Task: estimate the DFT-PBEsol result for Ti4MgCoO8 (F-43m).
Answer: atomic volume 10.6 A^3/atom

Q: What does DFT-r2SCAN give for Cu2V3S6Te (P-62m)?
A: The atomic volume is 16.7 A^3/atom.

Task: estimate the DFT-PBEsol result for HfZrO4 (Pmmn) (at 3 GPa).
Answer: atomic volume 10.8 A^3/atom

Q: What does MACE-MPA-0+D3(BJ) (machine-learned potential) give for BaO (P4/nmm)?
A: The atomic volume is 21.8 A^3/atom.

Q: What does PBE+D3(BJ) give for BiSbNb2Cl16 (C2) (under uniaxial strain of +1% in the [010] direction)?
A: The atomic volume is 28.8 A^3/atom.

Q: What does DFT-PBE give for HfSi (Cmmm)?
A: The atomic volume is 17.7 A^3/atom.
In experiments on HfSi (Pnma), the volume is 16.97 Å³/atom (diffraction).

Q: What does PET-OMat-S (machine-learned potential) give for Bi2Mg2Ba (P-3m1) (under uniaxial strain of +2.4% in the [0001] direction)?
A: The atomic volume is 35.6 A^3/atom.
In experiments on unstrained Bi2Mg2Ba (P-3m1), the volume is 33.63 Å³/atom (diffraction).

Task: estimate the WC result for δ2-MoN ((11-20)-plane biaxial strain: +0.75%).
Answer: atomic volume 10.0 A^3/atom
As measured, unstrained MoN (P63mc) has a volume of 10.01 Å³/atom (diffraction).

Task: estimate the DFT (LDA) result for Al2ScYN4 (P2/m) ((001)-plane biaxial strain: -1%).
Answer: atomic volume 10.2 A^3/atom

Q: What does DFT-PBEsol give for Sc3GaN4 (R-3m) (+0.75% uniaxial strain along [11-20])?
A: The atomic volume is 10.8 A^3/atom.

Task: estimate the rigid-ion Morse (force field) result for MgGeO3 (Cm).
Answer: atomic volume 10.9 A^3/atom
As measured, MgGeO3 (C2/c) has a volume of 10.88 Å³/atom (293 K, diffraction).

Q: What does vdW-DF-C09 give for AuCl (P42/ncm)?
A: The atomic volume is 23.5 A^3/atom.